First-principles data

Compound	Space group	Case	observed	Functional	Remark	Result
B20 RuSi	-	-	-	r2SCAN	-	electronic permittivity by r2SCAN 34.17
Ti5BSb3(0001)	P63/mcm, no. 193	-	-	r2SCAN	-	surface energy 1.33 J/m²
Pb3Sn	P-4m2, no. 115	-	-	r²SCAN, with independent particles	-	film's extinction coefficient k at 193 nm 1.65; film's refractive index n at 193 nm 0.66; thickness for an optical density of 3 at 193 nm 71 nm
keithconnite (Pd20Te7)	-	(02-21) surface	-	r2SCAN	-	surface energy 0.89 J/m²
Sr4OF6(1 0 1)	P42/nmc, no. 137	-	-	r2SCAN	-	surface energy 0.61 J/m²
Hg4O3F2	C2/c, no. 15	-	-	TASK	-	calculated excess of the least direct gap over the band gap in TASK 0.29 eV
BaSr2O3	P-3m1, no. 164	-	-	PBE0	-	magnetic moment 0.00 μB per atom
CrP2O7	P21, no. 4	-	-	HSE06	without scattering by spins	lattice thermal conductivity along a at 300 K by the Boltzmann equation in HSE06 6.26 W/(m K); lattice thermal conductivity along b at 300 K by the Boltzmann equation in HSE06 4.17 W/(m K); lattice thermal conductivity along c at 300 K by the Boltzmann equation in HSE06 4.02 W/(m K); mean lattice thermal conductivity with one isotope of each element at 300 K by the Boltzmann equation in HSE06 4.70 W/(m K); lattice thermal conductivity in its best direction at 300 K by the Boltzmann equation in HSE06 6.31 W/(m K)
Sr3Al2O6	R-3m, no. 166	-	-	a fit to the RPA's screening (on r²SCAN's bands)	-	inverse range of the screening 1.34 Å⁻¹
FeAl5	I4/mcm, no. 140	-	-	r2SCAN	-	width of the hyperbolic range of photon energy 0.00 eV; chroma C* 3; lightness L* 79; redness a* -1; yellowness b* -3; least plasma energy over polarisations 2.43 eV
Y2Rh3Sn5	Cmc21	-	-	r2SCAN	-	formation energy -0.76 eV per atom
Pb2TeBr2	C2/m	-	-	HSEsol	-	volume 36.6 Å³ per atom
Sc5BiSb4	C2/m, no. 12	-	-	r2SCAN	-	volume 25.8 Å³ per atom
epsilon-Ag3Sn(0 0 1)	Pmmn, no. 59	-	-	r2SCAN	-	work function 4.35 eV
SrCu4P3	P4/mmm, no. 123	-	-	r2SCAN	-	phonon-limited resistivity at 300 K along the best direction in r2SCAN 19.53 μΩ cm; ratio of the highest to the lowest resistivity by direction in r2SCAN 1.06; phonon-limited resistivity at 77 K by Ziman's formula in r2SCAN 3.29 μΩ cm; rise of the phonon-limited resistivity with temperature at 300 K in r2SCAN 0.367 % per K; Drude lifetime of the electrons at 300 K in r2SCAN 13.7 fs; plasma energy in r2SCAN 4.20 eV
La3Rh4P4	Immm	-	-	r2SCAN	-	magnetic moment 0.00 μB per atom
γ-P3N5(1 0 1)	-	-	-	r2SCAN	may be polar	surface energy 1.72 J/m²
TiIrBe2	Fm-3m, no. 225	-	-	r2SCAN	-	shear modulus 71 GPa; Young's modulus 191 GPa
B2 ScAu	-	-	formation enthalpy -152 kJ/mol	r²SCAN+rVV10	-	formation energy -0.85 eV per atom
Zn2As2O7	C2/c, no. 15	-	-	HSE06	-	calculated least direct gap 4.18 eV; calculated band gap with spin-orbit coupling 4.18 eV
Mg8Mn3O11	R-3m, no. 166	-	-	r²SCAN+U, with HSE06's ε∞	-	static dielectric constant 12.5
Y2O2Se	P-3m1, no. 164	temperature: 300, mass of: Se, mass: 32.1	-	Boltzmann equation in the hybrid HSE06, with Se's mass set to 32.1	-	share of the lattice thermal conductivity that is tunnelling between modes at 300 K by the Boltzmann equation in HSE06, with one element's mass changed 0.99 %; share of the heat-carrying phonons' scattering that is by four-phonon collisions at 300 K by the Boltzmann equation in HSE06, with one element's mass changed 3.2 %; free path beyond which half of the heat is carried at 300 K by the Boltzmann equation in HSE06, with one element's mass changed 48.5 nm; lattice thermal conductivity along a at 300 K by the Boltzmann equation in HSE06, with one element's mass changed 14.76 W/(m K); lattice thermal conductivity along b at 300 K by the Boltzmann equation in HSE06, with one element's mass changed 14.76 W/(m K); lattice thermal conductivity along c at 300 K by the Boltzmann equation in HSE06, with one element's mass changed 10.85 W/(m K)
Ta3Al	Pm-3n, no. 223	-	-	r2SCAN	-	mean ε2 of the transitions between bands from 800 to 2500 nm 34.1; mean absorption of a small sphere in water from 700 to 1350 nm 5.0 μm² per μm³; mean absorption of a small sphere in water from 400 to 700 nm 12.6 μm² per μm³
MnP-type PtGe	Pnma, no. 62	-	-	r²SCAN, from the optical spectrum	-	plasma energy of the free electrons 4.51 eV
ZrW4O12	P21/c	-	-	r²SCAN+rVV10	-	volume 11.8 Å³ per atom
Sc3ZrN3	C2/m, no. 12	spin-orbit: if heavy	-	isotropic Eliashberg theory in r²SCAN	-	superconducting temperature by isotropic Eliashberg theory in r2SCAN, with any correction for spin-orbit coupling 0.2 K
chalcopyrite CuAlTe2	-	gap: HSE06, wavelength: 1550, thickness: 500	-	r2SCAN	-	calculated Kane energy of the transition across the least direct gap 3.06 eV
SrMg5In2	Immm	-	-	r2SCAN	-	volume 26.7 Å³ per atom
MnFe2Ge3	Cmmm, no. 65	-	-	r²SCAN, for the best-conducting or the mean polarisation	above a zero of ε1 at 0.83 eV that is too damped to count	energy of the lowest plasmon for the best-conducting or the mean polarisation 18.77 eV
Y6TeO12	R-3, no. 148	-	-	AMSET without the carriers' screening of phonons (r²SCAN's bands fitted to HSE06's, with spin-orbit coupling)	-	mobility of electrons at 900 K by AMSET 2 cm²/(V s); peak power factor with electrons at 900 K by AMSET 1.2 μW/(cm K²); Seebeck coefficient with 10¹⁹ electrons per cm³ at 900 K by AMSET -383 μV/K; peak figure of merit with electrons at 900 K for an assumed lattice 0.10; mobility of electrons at 900 K by AMSET along the second-best axis 2 cm²/(V s); rate at which polar phonons scatter electrons in the pure crystal at 900 K 720.3 per ps
Pd2Ga	Pnma	-	-	r2SCAN	-	bulk modulus 166 GPa
CaCdO2(10-14)	R-3m, no. 166	-	-	r2SCAN	-	ionization energy 4.64 eV